DFT results

cubic AgRb2SbCl6, -1.2% (111) biaxial strain; PBEsol; atomic volume 28.7 Å3/atom
rock salt TiC (space group #225); GFN1-xTB (tight binding); atomic volume 9.8 Å3/atom [experimental value: volume = 10.13 Å³/atom (diffraction)]